Calculated properties

L12 ZnPt3 (Pm-3m); DFT (PBE); electronic density of states near the Fermi level (within about 0.4 eV): 0.802 states/eV per atom
TiV3O8 (Cmmm); DFT (PBE); electronic density of states near the Fermi level (within about 0.4 eV): 0.479 states/eV per atom; spin polarization around the Fermi energy: 88.88 %; largest on-site spin moment: 0.811 Bohr magnetons
TiV4Si3 (I4/mcm), -2.4% biaxial strain in the (001) plane; DFT-LDA (remark: doubtful: the average over energy may be far from the value at the Fermi level itself, and can even change the other way); electronic density of states near the Fermi level (within about 0.4 eV): 0.812 states/eV per atom
Ni (Fm-3m), spins ferromagnetic; DFT (PBE); electronic density of states near the Fermi level (within about 0.4 eV): 1.490 states/eV per atom; spin polarization around the Fermi energy: -66.58 %; largest on-site spin moment: 0.664 Bohr magnetons; free-carrier plasma energy averaged over all directions: 7.230 eV; ρ × λ (directional average): 4.003 10⁻¹⁶ Ω m² [measured: Ni (Fm-3m): plasma energy 4.9 eV, product of resistivity and mean free path 18.3 10⁻¹⁶ Ω m² (film, 295 K, by Fuchs' model, Fuchs-Sondheimer fit of resistivity against thickness); Ni (fcc, Fm-3m): ordered moment 0.6 μB (for Ni, 0 K, neutron diffraction)]
VNbC2 (R-3m); DFT (PBEsol); electronic density of states near the Fermi level (within about 0.4 eV): 0.463 states/eV per atom
Ru3Co6Cu5 (P3m1), +0.5% uniaxial strain along [0001]; DFT (PBEsol); electronic density of states near the Fermi level (within about 0.4 eV): 0.987 states/eV per atom; spin polarization around the Fermi energy: -21.24 %; largest on-site spin moment: 1.599 Bohr magnetons; strain energy: 0.247 meV per atom; stress along the uniaxial loading direction (positive for tension): 1.516 GPa
Nb3WO8 (Cmmm), +2% biaxial strain in the (010) plane, other dimensions held; DFT (r2SCAN); electronic density of states near the Fermi level (within about 0.4 eV): 0.434 states/eV per atom; strain energy: 17.69 meV per atom; mean in-plane normal stress in the tension-positive convention: 12.01 GPa
HfZr2N3 (C2/m), -2% uniaxial strain along [001]; TPSS; electronic density of states near the Fermi level (within about 0.4 eV): 0.316 states/eV per atom
W2Mo5CrN8 (Pm), -3% uniaxial strain along [010], other dimensions held; MS2; electronic density of states near the Fermi level (within about 0.4 eV): 0.372 states/eV per atom
Ti2WMoTe8 (P-6m2), +0.8% uniaxial strain along [1-100]; rev-vdW-DF2; electronic density of states near the Fermi level (within about 0.4 eV): 0.415 states/eV per atom; strain energy: 0.368 meV per atom; stress along the uniaxial loading direction (positive for tension): 0.678 GPa
Hf2TaC3 (C2/m); optB88-vdW; electronic density of states near the Fermi level (within about 0.4 eV): 0.233 states/eV per atom
WMoGe2Si2 (Cm); AM05; electronic density of states near the Fermi level (within about 0.4 eV): 0.176 states/eV per atom
Hf5NbC6 (C2/m), +2% biaxial strain in the (001) plane; RPBE; electronic density of states near the Fermi level (within about 0.4 eV): 0.188 states/eV per atom
FePd2Pt (Fmmm), spins alternating (100) planes; DFT (PBE); electronic density of states near the Fermi level (within about 0.4 eV): 1.023 states/eV per atom; largest on-site spin moment: 3.237 Bohr magnetons; ΔE relative to the FM-initialized calculation: 70.81 meV per Fe atom
AuAg8In2Sb (Amm2), +1.6% biaxial strain in the (001) plane; DFT (PBEsol); electronic density of states near the Fermi level (within about 0.4 eV): 0.314 states/eV per atom; strain energy: 3.383 meV per atom; mean in-plane normal stress in the tension-positive convention: 1.878 GPa
Li3Ti8O16 (P-4m2); GFN1-xTB (tight binding); electronic density of states near the Fermi level (within about 0.4 eV): 0.438 states/eV per atom
La3BiAl2O9 (P4/mmm); PW91 (remark: doubtful); electronic density of states near the Fermi level (within about 0.4 eV): 0.292 states/eV per atom
W3Hf2Si10 (C2/m); DFT (PBEsol); electronic density of states near the Fermi level (within about 0.4 eV): 0.270 states/eV per atom
BaCuF4 (Cmc21), -3% uniaxial strain along [001]; DFT (r2SCAN) (remark: doubtful: this method may have relaxed the cell to another structure than the given one); electronic density of states near the Fermi level (within about 0.4 eV): 0.275 states/eV per atom; strain energy: 3.435 meV per atom; stress along the uniaxial loading direction (positive for tension): -2.706 GPa
La2FeCoO6 (C2/c); DFT (PBEsol); electronic density of states near the Fermi level (within about 0.4 eV): 0.506 states/eV per atom; spin polarization around the Fermi energy: -55.41 %; largest on-site spin moment: 3.001 Bohr magnetons; energy relative to the P-1 ordering: 13.13 meV per atom
Pb3Si5C4Ge4 (P3m1), at 5 GPa; DFT (PBEsol); electronic density of states near the Fermi level (within about 0.4 eV): 0.194 states/eV per atom
NbV3O8 (Cm), no spin; DFT (PBEsol); electronic density of states near the Fermi level (within about 0.4 eV): 0.396 states/eV per atom; total energy referenced to the ferromagnetically initialised calculation: 10.33 meV per V atom
TaZrC (P3m1); DFT (PBEsol); electronic density of states near the Fermi level (within about 0.4 eV): 0.772 states/eV per atom
CoNi3Si8 (C2/m); DFT (PBE); electronic density of states near the Fermi level (within about 0.4 eV): 0.220 states/eV per atom